Computed values

HSE06 predicts that Sn2KCsO3 (space group C2, no. 5) has a computed band gap of 2.16 eV. rev-vdW-DF2 gives Ag2LaGeSi (space group I4mm, no. 107) (+1.2% biaxial strain in the (001) plane) a computed band gap of 0.00 eV. r2SCAN gives zinc cyanamide (ZnCN2) (space group I-42d, no. 122) (-1.5% uniaxial strain along [110]) a static dielectric constant of 6.8. PBEsol gives BiIn4Sb3 (space group I4mm, no. 107) (at 2 GPa) (remark: without LO-TO splitting) a highest zone-center phonon frequency of 144 cm-1. PET-OMat-S (machine-learned potential) predicts that Bi3Rh4Nb4Sb (space group P-43m, no. 215) has a shear modulus (Hill average) of 29.43 GPa, a Young's modulus (Hill average) of 81.77 GPa, a highest zone-centre vibration of the computed cell of 205.7 cm⁻¹, an energy of mixing from NbRhSb and NbRhBi in the F-43m structure of -1.618 meV/atom, a Poisson's ratio (Hill average) of 0.389 and a longitudinal speed of sound in a polycrystal of 4.026 km/s. r2SCAN predicts that spinel hafnium(IV) nitride has a density of 10.63 g/cm³, a mean distance to the nearest neighbour of 2.111 Å, a lattice constant a of 9.042 Å and a mean distance from Hf to its 4 nearest neighbours of 2.155 Å. Experiment gives Hf3N4 (cubic (c-Hf3N4), I-43d) a density of 13.06 g/cm³. r2SCAN+rVV10 predicts that Ta3Mn3Ir3Al2Tl (space group Imm2) (remark: doubtful) has a mean electron effective mass of 0.34 m_e. PET-OMat-S (machine-learned potential) gives NbTaMo4 (space group Cmmm) (+4.5% shear strain between [100] and [001]) (remark: without LO-TO splitting) a highest zone-center phonon frequency of 258 cm-1. PET-OMAD-S (machine-learned potential) predicts that Ni3Ta (space group Fmmm, no. 69) has a volume of 11.9 Å³/atom. In experiments on Ni3Ta (Pmmn), the volume is 12.22 Å³/atom (diffraction). SOGGA predicts that In6Zn3Hf2La (space group C2/m, no. 12) (remark: doubtful) has an energy of mixing from HfZnIn2 and LaZnIn2 in the P4/mmm structure of 8.556 meV/atom. optB88-vdW gives HfNbZnC (space group P-3m1) a volume of 15.6 Å³/atom. SevenNet-l3i5 (machine-learned potential) predicts that ordered BeS0.2Te0.8 (space group R3m, no. 160) (+2% biaxial strain in the (10-10) plane) has a lowest optical phonon at the zone centre (negative if imaginary) of 41.11 cm⁻¹. PET-OMat-S (machine-learned potential) gives W3TaHf4Si4 (space group I-42m, no. 121) a volume of 17.3 Å³/atom. LDA predicts that TlCs4Br5 (space group I4, no. 79) (remark: doubtful) has a mean electron effective mass of 0.74 m_e. HSE06 gives ordered GeS0.4Se0.6 (space group I4/mmm, no. 139) a computed band gap of 0.26 eV. MEAM (force field) predicts that L12 TiAl3 (space group Pm-3m) (+0.5% uniaxial strain along [110]) has a lowest optical phonon at the zone centre (negative if imaginary) of 221.2 cm⁻¹.